NbTa3Si4 [Pmmm] by r2SCAN → average volume per atom 15.7 Å³ per atom
MoSe2, two-dimensional crystal, -0.5% in-plane biaxial strain by GFN1-xTB (tight binding) → strain energy 0.477 meV atom⁻¹, mean in-plane stress (σxx + σyy)/2 (negative in compression) -0.477 N/m
WO3 [Pm-3m] by vdW-DF-cx (remark: doubtful) → electron effective mass m* 0.22 m_e [measured: WO3 (P21/c): electron mass = 0.9 m_e (298 K, approximate value)]
CsCl-type LaZn [Pm-3m] by PET-MAD-S 1.6 (machine-learned potential) → bulk modulus 43 GPa
Fe3Sn [Fm-3m] by MACE-MPA-0 (machine-learned potential) → lowest zone-center optical phonon frequency (negative if imaginary) 166.4 cm^-1
Mo3Si [Pm-3n], in the unit cell of Cr3Si by PBEsol (remark: doubtful) → density of electronic states g(E) within roughly 0.2 eV on either side of the Fermi level 0.403 states/eV per atom
zinc-blende GaP [F-43m] by vdW-DF-cx → average volume per atom 20.2 Å³ per atom [measured: volume = 20.24 Å³/atom (diffraction)]
CaCu2O4 [I41/a], -1.5% (001) biaxial strain by PBEsol → strain energy 3.460 meV atom⁻¹, avg. in-plane stress (+ = tension) -3.091 GPa
zincblende GaSb [F-43m] by r2SCAN+rVV10 → computed bandgap energy 0.47 eV [measured: band gap = 0.81 eV (zincblende, 4 K)]
Sb2S3 [R-3m] by PBE+D3(BJ) → computed minimum direct band gap 0.203 eV [measured: Sb2S3 (Pnma): smallest direct gap = 1.72 eV (single crystal, optical absorption)]
NbMo3Si3Ge [Pm] by PBEsol → average volume per atom 15.1 Å³ per atom
CdZnS2 [R3m], [0001] axis strained uniaxially by -1.6% by PBE → hole effective mass (harmonic mean over directions) 0.347 m_e
WTe2 [Pmn21], -1% uniaxial strain along [010] by r2SCAN+D3(BJ) → density of electronic states g(E) within roughly 0.4 eV on either side of the Fermi level 0.208 states/eV per atom, strain energy 1.207 meV atom⁻¹, uniaxial stress σ (positive in tension) -1.598 GPa
Ba2BiTaO6 [R-3], -1% biaxial strain in the (0001) plane by r2SCAN → computed minimum direct band gap 2.954 eV [measured: Ba2BiTaO6 (R-3): band gap = 3.2 eV (film, 40 nm, optical absorption)]
InAlSb2 [R3m], [0001] axis strained uniaxially by -3% by RPBE → computed bandgap energy 0.46 eV
GeZrO4 [Pmmn] by MACE-MPA-0 (machine-learned potential) (remark: doubtful: it relaxed to a cell whose proportions differ from the given one's by over 8%) → average volume per atom 11.4 Å³ per atom [measured: GeZrO4 (I41/a): volume = 10.41 Å³/atom (diffraction)]